{"formula": "Co4AlSi3Ge4", "sg": "I-42m", "xc": "DFT-LDA", "near-Fermi-level density of states (DOS, window half-width ≈ 0.4 eV) [states/eV per atom]": 0.547}
{"formula": "ordered GaP0.25As0.5Sb0.25", "sg": "No. 82", "xc": "mTASK", "effective mass of electrons [m_0]": 0.08}
{"formula": "La-Sc-Zr-Pt compound LaScZrPt2", "sg": "No. 22", "xc": "GGA-PBEsol", "V/N [Å^3/atom]": 22.5}
{"formula": "chalcopyrite ZnSnAs2", "sg": "I-42d", "case": "Ga substituting for Zn, 1 in 8", "xc": "r²SCAN+D3(BJ)", "remark": "doubtful", "substitution energy E_sub [eV]": 0.56}
{"formula": "SrYAgSSe2 (110) surface", "sg": "No. 63", "case": "3.9-Å-thick slab", "xc": "MS1", "computed bandgap [eV]": 1.59}
{"formula": "barium lanthanum antimonide (BaLaSb)", "sg": "No. 139", "case": "Bi-for-Sb substitution, 1 in every 10 substituted", "xc": "r²SCAN", "lattice parameter a [angstrom]": 5.007, "lattice constant c [angstrom]": 18.57, "average distance from the dopant site to its 9 nearest neighbors [angstrom]": 3.588, "per-atom volume change ΔV/V0 [%]": 0.414}
{"formula": "SrPt4In", "sg": "F-43m", "case": "Tl substituting for In, 1 in 4", "xc": "r²SCAN", "substitution energy E_sub [eV]": 0.31}
{"formula": "Ag2In2GeSe6", "sg": "No. 9", "case": "vanadium-for-Ge substitution, 1 in every 4 substituted", "xc": "GGA-PBEsol", "substitution energy E_sub [eV]": -0.39}
{"formula": "manganese carbide (Mn3C2)", "sg": "No. 167", "case": "(0001) surface plane, 4.4-Å-thick slab", "xc": "PBEsol+DMFT", "long-time d-shell moment in the paramagnet (maximum over sites) [Bohr magnetons]": 2.216, "maximum equal-time d-shell moment [Bohr magnetons]": 2.774}
{"formula": "Bi2In2Sb2Se9", "sg": "No. 12", "xc": "rev-vdW-DF2", "V/N [Å^3/atom]": 27.4}
{"formula": "HgInPSe (11-20) surface", "sg": "No. 160", "case": "6.3-Å-thick slab", "xc": "r²SCAN", "VBM depth below vacuum [eV]": 5.58}
{"formula": "titanium copper antimonide (Ti5CuSb3)", "sg": "No. 193", "case": "Nb-for-Ti substitution (8-fold site), 1 in every 20 substituted", "xc": "r²SCAN+D3(BJ)+SOC", "near-Fermi-level density of states (DOS, window half-width ≈ 0.4 eV) [states/eV per atom]": 0.650}
{"formula": "MoRh3Zn2", "sg": "P4/mmm", "case": "(101) surface, 10.9 Å film", "xc": "PET-OMat-S (machine-learned potential)", "specific surface energy [J/m²]": 1.96}
{"formula": "L12 MnPd3 (111) surface", "sg": "No. 221", "case": "8.9-Å-thick slab", "xc": "r²SCAN", "computed bandgap [eV]": 0.00}
{"formula": "Ba4LaO5", "sg": "I4", "xc": "GGA-PBEsol", "stiffness matrix element C33 [GPa]": 118.6, "stiffness matrix element C44 [GPa]": 36.26, "Poisson's ratio (Hill)": 0.285, "polycrystalline longitudinal sound velocity [km/s]": 4.457, "aggregate shear-wave velocity VS [km/s]": 2.442, "ΘD (elastic) [K]": 300.3}
{"formula": "Pb4CdS5", "sg": "I4", "case": "(110) surface, 19.4 Å film", "xc": "HISS", "conduction band minimum below the vacuum level [eV]": 3.05}
{"formula": "ordered InAs0.5Sb0.5", "sg": "No. 26", "case": "neutral Sb monovacancy, calculated in a cell of 32 atoms", "xc": "HSE", "remark": "doubtful: the moment doesn't fit the electron count, so bands are partly filled on this k-mesh", "computed widest band gap in the vicinity of the Fermi level [eV]": 0.434, "computed HOMO-LUMO gap [eV]": 0.000, "cell spin magnetic moment [Bohr magnetons]": 0.750, "largest local magnetic moment (spin contribution) [Bohr magnetons]": 0.136, "expt.": "InAs0.5Sb0.5 (alloy, zinc blende, F-43m): band gap = 0.11 eV (film, 5 K, magneto-infrared transmission)"}
{"formula": "ordered ScSBr0.5I0.5", "sg": "No. 25", "case": "Se-for-Br substitution, 1 in every 4 substituted", "xc": "B1WC", "computed widest band gap in the vicinity of the Fermi level [eV]": 1.386, "computed HOMO-LUMO gap [eV]": 0.997, "cell spin magnetic moment [Bohr magnetons]": 1, "largest local magnetic moment (spin contribution) [Bohr magnetons]": 0.484}
{"formula": "ordered MoS0.5Te1.25Se0.25", "sg": "No. 6", "xc": "HSE", "effective mass of electrons [m_0]": 0.56}
{"formula": "CdI2-type tin diselenide", "case": "P-for-Sn substitution, 1 in every 9 substituted", "xc": "r²SCAN+D3(BJ)", "remark": "doubtful", "cell spin magnetic moment [Bohr magnetons]": 0.481, "largest local magnetic moment (spin contribution) [Bohr magnetons]": 0.073}
{"formula": "Pd2Si (palladium silicide)", "sg": "No. 157", "case": "Mn-for-Pd substitution (11-fold site), 1 in every 18 substituted", "xc": "DFT-LDA", "near-Fermi-level density of states (DOS, window half-width ≈ 0.4 eV) [states/eV per atom]": 0.248, "electron spin polarization in an energy window around EF [%]": -25.84, "cell spin magnetic moment [Bohr magnetons]": 3.745, "largest local magnetic moment (spin contribution) [Bohr magnetons]": 3.446}
{"formula": "Cd4Sn5GeO16", "sg": "P-1", "case": "neutral Cd vacancy (site 2 of 2), 26-atom cell", "xc": "GGA-PBEsol", "remark": "doubtful", "computed widest band gap in the vicinity of the Fermi level [eV]": 1.177}
{"formula": "hafnium telluride (Hf5Te4)", "sg": "No. 87", "case": "(110) surface plane, 15.0-Å-thick slab", "xc": "r²SCAN+rVV10", "near-Fermi-level density of states (DOS, window half-width ≈ 0.2 eV) [states/eV per atom]": 0.506}
{"formula": "Rb2PdI2Br4", "sg": "No. 139", "xc": "HSE", "computed widest band gap in the vicinity of the Fermi level [eV]": 1.341, "computed HOMO-LUMO gap [eV]": 1.341}